Benchmark for C4H8Cl3MnN (Cmc21)

### Volume
| source | value | notes |
|---|---|---|
| r2SCAN+rVV10 | 11.66 Å³/atom | calculated |
| measured | 12.24 Å³/atom | 273 K, diffraction |